When the yttrium oxide Y3O (space group R-3c) is calculated with r2SCAN+SOC, the volume is 23 Å3/atom. When CaSiTeO6 (space group P312) is calculated with r2SCAN meta-GGA, the volume is 12 Å3/atom. When M'-LuTaO4 (space group P2/c) is calculated with GGA-PBEsol, the volume is 12 Å3/atom. When it is measured, the volume is 11.92 Å³/atom (diffraction). We ran GGA-PBEsol on Nb4GeC2Sb (space group P-6m2) and found that its volume is 15 Å3/atom. When the calcium beryllium nitride Ca2BeN2 (space group I4/mmm) is calculated with HSE06 hybrid DFT, the volume is 14 Å3/atom. When Al2B3N5 (space group Imm2) (+2% biaxial strain in the (001) plane) is calculated with r2SCAN meta-GGA, the volume is 8 Å3/atom. When Sn2HfSiO8 (space group I-4m2) is calculated with DFT-LDA, the volume is 12 Å3/atom. When the tin germanide SnGe5 (space group Imm2) is calculated with PET-MAD-S 1.6 (machine-learned potential), the volume is 25 Å3/atom. We ran r2SCAN meta-GGA on the indium aluminum antimonide In3AlSb4 (space group P-43m) and found that its volume is 34 Å3/atom. When the Mg-Sc-Zr compound Mg2Sc2Zr (space group I4/mmm) is calculated with SevenNet-l3i5 (machine-learned potential) (remark: doubtful: it relaxed to a cell whose proportions differ from the given one's by over 8%), the volume is 24 Å3/atom. We ran GGA-PBEsol on Al4PAs2Sb (space group Pmm2) and found that its volume is 24 Å3/atom. We ran r2SCAN+rVV10 on the Au-Mg-In compound Au4Mg3In5 (space group P-43m) and found that its volume is 22 Å3/atom. We ran r2SCAN+SOC on Al5P2AsSb2 (space group R3m) and found that its volume is 24 Å3/atom. We ran GGA-PBEsol on Cu3SbTe4 (space group P-43m) and found that its volume is 27 Å3/atom. When the iridium boride IrB (space group Immm) is calculated with GGA-PBEsol, the volume is 11 Å3/atom. When the Ti-W-Al compound Ti2WAl (space group Fm-3m) is calculated with MS2, the volume is 16 Å3/atom.